Calculated properties

With DFT-PBEsol, we obtain for hexagonal NaO (sodium peroxide) (P6_3/mmc, hexagonal) (pressure: 4.5 GPa) (remark: without LO-TO splitting) a top optical phonon of 799 cm⁻¹. When NaO (P-62m) at ambient pressure is measured, the highest zone-centre phonon is 793 cm⁻¹ (powder, Raman spectroscopy).

Calculations on cubic IrNbSn (F-43m, cubic) with DFT-PBEsol yield a bulk modulus of 190 GPa.

Calculations on orthorhombic AsCsMg2NaSb (Imm2, orthorhombic) with DFT-PBEsol yield a hole mass (harmonic mean over directions) of 0.538 m_e, a shear modulus (Hill average) of 9.62 GPa, a Young's modulus (Hill average) of 24.74 GPa, a highest zone-centre vibration of the computed cell of 318.6 cm⁻¹, an energy of mixing from CsNaMg2Sb2 and CsNaMg2As2 in the P4mm structure of 6.615 meV/atom and a Poisson's ratio (Hill average) of 0.285.

Calculations on monoclinic AlNaO8Se2 (C2/m, monoclinic) with SevenNet-0 (machine-learned potential) yield a shear modulus (Hill average) of 25.71 GPa, a Young's modulus (Hill average) of 61.63 GPa, a Poisson's ratio (Hill average) of 0.199, a longitudinal speed of sound in a polycrystal of 4.466 km/s, a transverse speed of sound in a polycrystal of 2.739 km/s and an elastic Debye temperature of 377.4 K.

Calculations on rhombohedral AsBaIZn (R-3m, rhombohedral) with r²SCAN+D3(BJ) yield a hole mass (harmonic mean over directions) of 0.342 m_e.

With DFT-r2SCAN, we obtain for trigonal Li2TeO3 (lithium tellurite) (P321, trigonal) (remark: doubtful) a hole mass (harmonic mean over directions) of 2.354 m_e.

With DFT-HSE06, we obtain for Zr2Pt2GaSb (I-42d) a computed band gap of 1.43 eV.

Calculations on monoclinic Ag2SeTe2 (C2/m, monoclinic) with DFT-PBEsol yield a lattice constant a of 7.209 Å, a lattice constant b of 4.083 Å, a lattice constant c of 8.908 Å, a density of 7.239 g/cm³, a mean distance to the nearest neighbour of 2.753 Å and a β of the conventional cell of 105.8 °.

With DFT-r2SCAN, we obtain for triclinic Lu2O6ScY (P1, triclinic) (remark: doubtful) a hole mass (harmonic mean over directions) of 1.724 m_e.

Calculations on orthorhombic MgNiPt2 (Cmmm, orthorhombic) with DFT-PBEsol yield a longitudinal speed of sound in a polycrystal of 4.579 km/s, a transverse speed of sound in a polycrystal of 2.395 km/s, an elastic Debye temperature of 332.2 K and a spin polarisation near the Fermi level of -10.62 %.

With DFT-HSE06, we obtain for monoclinic Bi2Se3 (bismuth(III) selenide) (P2_1/m, monoclinic) (biaxial ε_∥ = -1.5%, (100) plane) a volume of 32.0 Å³ per atom. Experiment gives unstrained Bi2Se3 (R-3m) a volume of 28.38 Å³/atom (diffraction).

With BLYP, we obtain for tetragonal GaMnNi2 (P4/mmm, tetragonal) a density of states within about 0.2 eV of the Fermi level of 0.603 states/eV per atom, a mean Fermi velocity of 3.201 10⁵ m/s, a spin polarisation near the Fermi level of -49.95 % and a largest spin moment on one atom of 3.353 μB. In the lab, GaMnNi2 (L2_1, Fm-3m) shows an ordered moment of 3.86 μB (for Mn).